DFT results

In experiments on CdAl2Se4 (I-4), the volume is 25.20 Å³/atom (diffraction).
Q: What does HSE06+D3 give for CdAl₂Se₄ (I-42m, #121)?
A: The volume is 24 Å³ per atom.

Task: estimate the HSE06+D3 result for Pb₂GeClF₅ (Cm, #8).
Answer: volume 17 Å³ per atom

Q: What does r2SCAN give for half-Heusler MnIrSb?
A: The volume is 19 Å³ per atom.

Q: What does r²SCAN+rVV10 give for Ga₂UO₆ (P-31m, #162)?
A: The volume is 11 Å³ per atom.

Q: What does r²SCAN+rVV10 give for Ba₃P₂H₂ (P3m1, #156)?
A: The volume is 28 Å³ per atom.

Task: estimate the HSE06+D3 result for Sc₂O₂IBr (C2/m, #12).
Answer: volume 20 Å³ per atom

Q: What does r2SCAN give for ScUO₄ (P4/mmm, #123)?
A: The volume is 12 Å³ per atom.

Q: What does PBE give for La₃Al₂Ge₂ (Immm, #71)?
A: The volume is 26 Å³ per atom.